First-principles data

formula, symmetry, case, experiment, method, remark, calculated minimum direct band gap [eV]
AlInPAs, Pmm2, fixed InAlPSb cell, -, PBE0, -, 1.450
YHf2TaO8, I-4, -, -, SCAN, -, 4.421
SnZrBa2O6, P4/mmm, -, "BaZr0.5Sn0.5O3 (alloy, Pm-3m): band gap 4.2 eV (UV-vis diffuse reflectance at room temperature)", GW (G0W0@PBEsol), -, 4.838
GeBi3SbS7, P3m1, -, -, LDA, -, 0.170
ordered In0.5Ga0.5As, P3m1, -, "In0.5Ga0.5As (alloy, F-43m): band gap 0.72 eV (polycrystal, 300 K, direct, n = 5e16 to 2.5e18 cm-3, photoconductivity)", HSE06, -, 0.159
GeHf5N8, I-4, "under biaxial strain of -2.25% in the (001) plane, other dimensions fixed", -, PBE, -, 1.817
CuPt-ordered Ga2PAs, R3m, +0.8% uniaxial strain along [0001], "GaP0.5As0.5 (alloy, F-43m): smallest direct gap 2.04 eV (polycrystal, 1e+17 carriers per cm³, 300 K, electroreflectance)", PBEsol+SOC, -, 0.559
ordered W0.5Mo0.5Se2, -, freestanding sheet, -, HSEsol, -, 2.051
2H-SnS2, -, "biaxial ε∥ = -0.8%, (0001) plane", unstrained SnS2 (P-3m1): smallest direct gap 2.88 eV (optical measurement), GW (G0W0@PBE), -, 2.765
AlPO4, I-4, -, -, PBE0@PBE, -, 8.334
SnGeSSe, -, freestanding sheet, -, HSE06, -, 1.788
SnCdGe2O4, P4mm, -, -, HSE06@PBE, "doubtful: the step to a band edge, which was taken from another method's bands, may not hold here", 0.287
B1 AlN, -, under 1.5 GPa, "AlN (F-43m): smallest direct gap 5.93 eV (film, spectroscopic ellipsometry)", PBE0+D3(BJ), -, 8.014
LaF3, Pnma, +1% [100] uniaxial strain, unstrained LaF3 (P-3c1): band gap 11.2 eV (at an unstated temperature), PBE, -, 6.210
4H-SiC, -, "under biaxial strain of +3% in the (0001) plane, other dimensions fixed", "unstrained SiC (cubic, F-43m): smallest direct gap 6.0 eV (300 K)", PBE, -, 3.231
NaP2BiSe6, P21, "biaxial ε∥ = +0.5%, (001) plane", -, HSE06@PBE, -, 2.601